crystal & symmetry & case & theory & remark & result & measured \\
\hline
Al2AsP & P-4m2 & -1.5% uniaxial strain along [110] & GFN1-xTB (tight binding) & - & average volume per atom 21.4 A^3/atom & - \\
W3S5Se & - & sheet, +0.75% uniaxial strain along a shortest lattice vector & HSE06@PBE & - & calculated E$_{g}$ 2.29 eV & - \\
Heusler SnNi$_{2}$Mn & Fm-3m & - & DFT-PBE & - & average DOS within approximately ±0.2 eV of the Fermi level 0.651 states/eV per atom; average band velocity magnitude at E$_{F}$ 4.493 10⁵ m/s; spin polarization near E$_{F}$ -26.23 %; G$_{H}$ 37.76 GPa; Hill Young's modulus E$_{H}$ 104.0 GPa; elastic stiffness c11 155.7 GPa & - \\
GeGaSbS$_{4}$ & I-4m2 & - & SevenNet-l3i5 (machine-learned potential) & - & lowest zone-centre optic mode frequency (negative when imaginary) -187.7 1/cm & - \\
zirconium ditelluride & P-3m1 & - & r2SCAN+rVV10 & - & average DOS within approximately ±0.2 eV of the Fermi level 0.279 states/eV per atom; average band velocity magnitude at E$_{F}$ 5.203 10⁵ m/s & - \\
SnNbS$_{4}$ & - & nanosheet & WC & - & work function Φ 6.16 eV & - \\
Ba2ZrSnO6 & Fm-3m & - & SevenNet-0 (machine-learned potential) & - & average volume per atom 15.0 A^3/atom & - \\
tantalum diselenide & - & nanosheet & DFT-PBEsol & - & work function Φ 4.73 eV & - \\
In2Ga2As3Sb & Cm & - & DFT-PBEsol & - & average volume per atom 26.8 A^3/atom & - \\
TiSi$_{2}$O$_{6}$ & C222 & P2 chemical order, 67% hetero-pairs & DFT (LDA) & - & average volume per atom 15.4 A^3/atom & - \\
14H-silicon carbide & - & -0.8% uniaxial deformation along [11-20] & Tersoff (force field) & - & average volume per atom 10.0 A^3/atom & unstrained SiC (P3m1): volume = 10.35 Å³/atom (diffraction) \\
Ni$_{3}$RuSi$_{8}$ & Cmmm & - & PET-OMat-S (machine-learned potential) & - & enthalpy of formation -0.35 eV per atom & - \\
ReTaSe$_{4}$ & P-6m2 & under 2 GPa pressure & r2SCAN+rVV10 & - & average DOS within approximately ±0.2 eV of the Fermi level 0.716 states/eV per atom & - \\
KF & - & sheet & DFT (r2SCAN) & - & electron affinity χ 0.36 eV & - \\
Bi$_{3}$Te$_{2}$Se & P3m1 & - & r2SCAN+D4 & doubtful: the gap is so narrow that the bands may be inverted & hole effective mass m$_{h}$* harmonically averaged over directions 0.137 mₑ & - \\
Pt$_{2}$SrPbO$_{6}$ & P-6m2 & - & mBJ & - & calculated E$_{g}$ 2.14 eV & - \\